{"compound": "Ge8Se3Te5", "space_group": "Cm", "method": "PBEsol", "V/N [Å3/atom]": 24.4}
{"compound": "cubic perovskite SnPbO3", "system": "-2% uniaxial strain parallel to [001]", "lab value": "unstrained SnPbO3 (Fd-3m): volume = 15.39 Å³/atom (diffraction)", "method": "PBEsol", "V/N [Å3/atom]": 13.4}
{"compound": "rock-salt TaC", "space_group": "Fm-3m", "lab value": "volume = 11.04 Å³/atom (diffraction)", "method": "PBEsol", "V/N [Å3/atom]": 10.9}
{"compound": "MnCo2Pd", "space_group": "P4mm", "system": "+3% uniaxial strain along [110]", "method": "PET-OMat-S (machine-learned potential)", "V/N [Å3/atom]": 13.0}